DFT results

compound & symmetry & system & theory & remark & result & measured \\
\hline
Pb₃Ti₂SnO₉ & Cm & -0.75% isotropic strain within the (001) plane & PBE & - & calculated minimum direct energy gap 2.212 eV & - \\
In2Ge2O7 & Fd-3m & +2% biaxial strain in the (001) plane, other dimensions held & PET-OMat-S (machine-learned potential) & - & total energy per atom referenced to zero strain 12.05 meV atom⁻¹; avg. in-plane stress (+ = tension) 8.373 GPa & - \\
Sc4InAlN6 & Cm & +1.8% shear strain between [100] and [010] & PBEsol & doubtful & electron effective mass m* 0.49 mₑ & - \\
Na₂PdC₂ & P3̄m1 & - & PBEsol & without LO-TO splitting & ω_max(Γ) 1845 1/cm & highest zone-centre phonon 1862 cm⁻¹ (powder, Raman) \\
V₂S₃Te & P3m1 & cell parameters taken from Mo₂S₃Te & PBE+D3(BJ) & - & mean density of states in a window of roughly ±0.2 eV centred on E_F 0.580 states/eV per atom; spin polarization near E_F -49.61 %; maximum local spin moment 0.770 Bohr magnetons & - \\
LiPO₂H₂ & C2/m & - & HSE06@PBE & - & calculated E_g 6.7 eV & - \\
Mg₃ZnTe₄ & P4̄3m & - & PET-OMat-S+D3(BJ) (machine-learned potential) & - & volume per atom 32 Å³ per atom & - \\
TlGaBi₂ & P4/mmm & +2% (001) biaxial strain, out-of-plane dimension fixed & PBEsol & doubtful & mean density of states in a window of roughly ±0.2 eV centred on E_F 0.453 states/eV per atom; mean magnitude of the group velocity on the Fermi surface 6.257 10⁵ m/s; total energy per atom referenced to zero strain 6.880 meV atom⁻¹ & - \\
KTaO₃ & Pm3̄m & +2% (001) biaxial strain, out-of-plane dimension fixed & PBE & - & avg. NN distance r_NN 2.203 Å; shortest Ta nearest-neighbour distance 2.014 Å; d_max from Ta to its first coordination shell 2.055 Å & - \\
TiVC & P3m1 & - & RPBE & doubtful: it includes the strain energy of another functional's geometry & formation energy -0.5 eV atom⁻¹ & - \\
PbSiGe6 & Amm2 & +0.8% uniaxial strain along [010] & PBE & - & a 4.143 Å; lattice parameter b 8.398 Å; lattice parameter c 11.81 Å; density 5.422 g/cm^3; avg. NN distance r_NN 2.526 Å; shortest Si nearest-neighbour distance 2.522 Å & - \\
CsNaF₂ & P4/mmm & - & HSE06@PBE & - & calculated E_g 5.9 eV & - \\
WMoCo3Ru3 & P-6m2 & at 20 GPa & LAK & - & mean density of states in a window of roughly ±0.2 eV centred on E_F 0.567 states/eV per atom & - \\
CdSiO₃ & R32 & - & MACE-MPA-0+D3(BJ) (machine-learned potential) & - & formation energy -2.0 eV atom⁻¹ & CdSiO3 (phase not stated): formation enthalpy -1189 kJ/mol, or -2.465 eV/atom (298 K) \\
hexagonal GeSb₄Te₇ & P3̄m1 & - & GLLB-SC & - & calculated minimum direct energy gap 0.388 eV & - \\
HfSn₃O₈ & P2 & - & optB88-vdW & doubtful: it includes the strain energy of another functional's geometry & formation energy -2.2 eV atom⁻¹ & - \\
SiC₃ & P4̄m2 & - & GW (G0W0@PBE) & - & calculated E_g 2.2 eV & - \\
Zr₄H₅ & P4̄2m & - & PET-OMat-S (machine-learned potential) & - & single-crystal elastic constant C11 119.8 GPa; single-crystal elastic constant C12 122.0 GPa; single-crystal elastic constant C13 110.6 GPa; single-crystal elastic constant C33 152.9 GPa; single-crystal elastic constant C44 32.96 GPa & - \\
Ag₃In₄Sn & Pm & -1% [001] uniaxial strain & PBEsol & - & calculated E_g 0.0 eV & - \\
Ba₃Y₂O₅F₂ & I4/mmm & - & WC & - & calculated minimum direct energy gap 3.759 eV & - \\
CdZn₃S₄ & P4̄3m & - & Stillinger-Weber (force field) & - & K_0 85 GPa & - \\
ZrWMo₂N₄ & P2/m & - & RPBE & doubtful: it includes the strain energy of another functional's geometry & formation energy -0.4 eV atom⁻¹ & - \\
NbPtSe₂Te₂ & P3m1 & - & rev-vdW-DF2 & - & density 7.880 g/cm^3; avg. NN distance r_NN 2.644 Å; a 3.740 Å; lattice parameter c 12.20 Å; average Nb-site bond length (6 nearest neighbors) 2.741 Å & - \\
Eu₅NiSn₃ & P6₃/mcm & - & PBE+U & - & a 9.955 Å; lattice parameter c 6.729 Å & - \\
Cs₂SnF₆ & Fm3̄m & - & r²SCAN+D3(BJ)-ATM & - & formation energy -3.0 eV atom⁻¹ & - \\
Sr₂SnHfO₆ & P4/mmm & - & PBEsol & - & density 6.950 g/cm^3; avg. NN distance r_NN 2.202 Å; a 4.090 Å; lattice parameter c 8.121 Å; average Hf-site bond length (6 nearest neighbors) 2.043 Å & - \\
W3MoSe8 & Pmm2 & - & HSE06@PBE & - & calculated minimum direct energy gap 1.479 eV & - \\
AlBNP & P6̄m2 & - & r²SCAN+D3(BJ) & - & volume per atom 16 Å³ per atom & - \\
RuCoNi₂Al₄ & R3̄m & +0.8% isotropic strain within the (0001) plane & PBE & - & a 4.154 Å; lattice parameter c 20.17 Å; density 6.368 g/cm^3; avg. NN distance r_NN 2.490 Å; shortest Ru nearest-neighbour distance 2.555 Å; d_max from Ru to its first coordination shell 2.560 Å & - \\
InGaAlP₃ & Imm2 & - & PET-OMAD-S (machine-learned potential) & - & θ_D from elastic constants 364.8 K & - \\
VCo2NiSi8 & P4/mmm & at 4 GPa & PET-MAD-S 1.6 (machine-learned potential) & - & volume per atom 13 Å³ per atom & - \\
SbSI & P2₁/m & -1.5% [100] uniaxial strain & PBE+D3(BJ) & - & volume per atom 31 Å³ per atom & unstrained SbSI (Pnma): volume 29.49 Å³/atom (diffraction) \\